Simulation summary

Mg5ZnO6 [P31m] | GLLB-SC | directional harmonic mean hole mass ⟨1/mh*⟩⁻¹: 1.396 m_e
TaNb₃S₈ [P3m1] | DFT (PBE) (remark: doubtful) | density of states within about 0.4 eV of the Fermi energy: 0.671 states/eV per atom
Bi₂ScLuO₆ [P3m1] | HSEsol | computed smallest direct gap: 2.626 eV
indium monoselenide, atomically thin sheet, +4.8% in-plane biaxial strain | DFT-LDA (remark: doubtful) | directional harmonic mean hole mass ⟨1/mh*⟩⁻¹: 1.772 m_e
AgAlSeS [I2₁2₁2₁] | DFT (PBE) (remark: doubtful) | directional harmonic mean hole mass ⟨1/mh*⟩⁻¹: 1.118 m_e
W2Cr5N7 [P-6m2] | PET-OMat-S (machine-learned potential) | frequency of the lowest Γ-point optical mode (negative values denote imaginary frequencies): 48.38 cm-1
InGa₃AlSb₅ [R3m], biaxially strained by +1% in the (0001) plane | revTPSS | V/N: 30.6 Å³/atom
W₃MoO₁₂ [Pmm2] | PET-MAD-S 1.6 (machine-learned potential) | frequency of the lowest Γ-point optical mode (negative values denote imaginary frequencies): -155.6 cm-1
Cr2ZrCN2 [I4mm], -2.4% biaxial strain in the (001) plane | PET-OMat-S (machine-learned potential) | V/N: 10.0 Å³/atom
LaFe₄P₁₂ [Im3̄], biaxially strained by +1.5% in the (001) plane | DFT (PBEsol) (remark: doubtful) | density of states within about 0.4 eV of the Fermi energy: 0.298 states/eV per atom
Ba₃HfZr₂O₉ [P4/mmm] | SCAN (remark: doubtful: it includes the strain energy of another functional's geometry) | formation energy per atom: -3.72 eV/atom
LiCuInS₃ [Imm2], under an applied pressure of 3 GPa | PET-OMAD-S (machine-learned potential) | V/N: 17.5 Å³/atom
Ga₅Al₃Se₈ [P3m1] | PBE+D3 | electron band mass: 0.48 m_e
PZT 50/50 [Amm2] | SevenNet-0 (machine-learned potential) (remark: without LO-TO splitting) | highest-frequency Γ mode without LO–TO splitting: 779 cm-1
lanthanum silver oxysulfide [I4̄m2] | DFT (PBE) | formation energy per atom: -1.52 eV/atom
cubic LaAlO3 [Pm-3m], at 3 GPa | r2SCAN+D3(BJ) | computed Eg: 4.05 eV; vs lab value: LaAlO3 (R-3c) at ambient pressure: band gap 5.6 eV (single crystal, optical measurement)